Calculations on trigonal NaNiIO₆ (space group #149) with r²SCAN+U yield an atomic volume of 12.2 Å3/atom.

Calculations on orthorhombic YSnTe₃ (space group #36) with a learned potential, on a structure that the potential relaxed and DFT didn't yield a volume of the MLFF-optimized structure without DFT optimization of 34.74 Å3/atom, a formation energy from a machine-learning potential on its own relaxed structure without DFT relaxation of -0.893 eV atom⁻¹ and a machine-learned force field energy above the hull of competing phases (MLFF-optimised geometry, not optimised by DFT) of 80 meV/atom.

Calculations on K5Cu3O4 (space group P21) with r²SCAN+U yield a computed smallest direct gap of 1.95 eV.

Calculations on delafossite CuFeO2 (space group R-3m) (gap: own, wavelength: 365, period: 100, width: 30, height: 150) with Meep, on r²SCAN+U yield a WGP extinction ratio at 365 nm of 16.1 dB and a 365 nm transmittance as a wire-grid polarizer of 72 %.

With r²SCAN with the gap of HSE06, with independent particles, we obtain for Mn₂SiS₄ olivine an extinction coefficient k of the film at 193 nm of 1.30 and a refractive index n of the film at 193 nm of 2.69.

With DFT-r2SCAN, we obtain for trigonal SrZnSbI (space group #164) an enthalpy of formation of -1.10 eV atom⁻¹.

Calculations on InGaAl2Bi3As (space group Cm) with DFT-r2SCAN yield a B0 of 47 GPa.

With DFT-r2SCAN, we obtain for orthorhombic MgCd₂ZnO₄ (space group #74) a net magnetic moment μ of 0.00 μB/atom.

Calculations on WB (space group P63/mmc) with DFT-r2SCAN yield a density ρ of 14.61 g/cm³, a decomposition energy ΔEd (compound minus competing phases) of 295 meV/atom, a crystal binding energy relative to isolated atoms of 7.16 eV atom⁻¹ and a DOS(EF) of 0.50 per eV per atom. Experiment gives WB (I41/amd) a density of 15.2 g/cm³ (298 K). Experiment gives WB (tetragonal, I41/amd) a cohesive energy of 7.73 eV per atom (atomization energy from thermochemical data at 298 K).

With r²SCAN with the gap of HSE06, with independent particles, we obtain for tetragonal SiS₂ (space group #122) an extinction coefficient k of the film at 193 nm of 0.70 and a refractive index n of the film at 193 nm of 2.30.

With DFT-r2SCAN, we obtain for cubic Mg₂Zr₆CN₇ (space group #225) a photon-energy span of the optically clear window above the lowest-lying plasmon mode of 0.00 eV, a bandwidth of hyperbolic dispersion of 0.00 eV, a C* of 37, a CIE L* of 47, a color coordinate a* of 36 and a yellowness (b*) of 8.

With DFT-r2SCAN, we obtain for Mg2TiN2 (space group P-3m1) a phonon-limited resistivity at room temperature along the most conductive direction (r2SCAN) of 11.88 uOhm cm, a resistivity anisotropy ρ_max/ρ_min (r2SCAN) of 10.38, a r2SCAN electron-phonon resistivity at 77 K in the Ziman approximation of 1.09 uOhm cm, a phonon-limited (1/ρ)(dρ/dT) at room temperature from r2SCAN of 0.471 % per K, a r2SCAN Drude scattering time τ at room temperature of 16.6 fs and a plasma energy ħω_p (r2SCAN) of 4.16 eV.

With DFT-r2SCAN, we obtain for Li2Sc2CO2 (space group R-3m) an enthalpy of formation of -2.06 eV atom⁻¹.

With DFT-PBEsol, we obtain for rhombohedral MoBO₃ (space group #167) an enthalpy of formation of -1.89 eV atom⁻¹.

With r²SCAN+rVV10, we obtain for trigonal Ta₉IrSb₂ (space group #147) a net magnetic moment μ of 0.00 μB/atom.

With phonons at Γ and the response to a field (r²SCAN), we obtain for Th3P4-type Th₃Sb₄ (temperature: 600, bands: hse06, carriers: electrons, doping: 19) a zero-frequency dielectric constant ε(0) given to AMSET of 36.5 and an effective polar-optical-phonon (POP) energy of 19 meV.

Calculations on monoclinic Tm₁₀AsS₁₁ (space group #12) with DFT-r2SCAN yield an atomic volume of 22.1 Å3/atom.

With r²SCAN+rVV10, we obtain for Cs3In5Cl12 (space group Im-3m) an atomic volume of 30.6 Å3/atom.

With DFT-HSE06, we obtain for triclinic Y₄Zr₃O₁₂ (space group #2) a computed bandgap of 5.83 eV.

With r²SCAN+U, at 300 K with vibrations, we obtain for rhombohedral MgRh₂TiO₆ (space group #146) a mean atomic volume at room temperature including lattice vibrations from r2SCAN with a Hubbard U correction of 10.45 Å3/atom.

Calculations on tetragonal NbWO₄ (space group #109) with optB86b-vdW yield an enthalpy of formation of -2.38 eV atom⁻¹.

Calculations on 6H-SiC (space group #186) with DFT-r2SCAN yield a lattice thermal conductivity along the a axis at room temperature from the Boltzmann transport equation with r2SCAN of 420.91 W/m·K, a r2SCAN lattice thermal conductivity κL in the b direction at room temperature from the phonon Boltzmann equation of 420.91 W/m·K, a c-axis phonon thermal conductivity κph at room temperature (Boltzmann transport equation, r²SCAN meta-GGA) of 267.52 W/m·K, a phonon mean free path at 50% cumulative lattice thermal conductivity at room temperature (BTE, r2SCAN) of 642.2 nm, a direction-averaged phonon thermal conductivity of the isotopically pure crystal at room temperature from the Boltzmann transport equation with r2SCAN of 417.24 W/m·K and a four-phonon contribution to the total scattering rate of heat-carrying phonons at room temperature (BTE, r2SCAN) of 1.1 %. As measured, it has a thermal conductivity of 490 W/(m K) (6H, single crystal, in the basal plane, 300 K, high purity) and a thermal conductivity of 273 W/(m K) (6H, single crystal, along c, 300 K, semi-insulating).

With DFT-HSE06, we obtain for rhombohedral AgNbO₃ (space group #161) a computed smallest direct gap of 3.56 eV. In the lab, AgNbO3 (Pbcm) shows an optical gap of 2.8 eV (roughly, at an unstated temperature, by optical absorption, on a polycrystal).

Calculations on orthorhombic TiNb₂SbTe₆ (space group #42) with DFT-r2SCAN yield an enthalpy of formation of -0.53 eV atom⁻¹.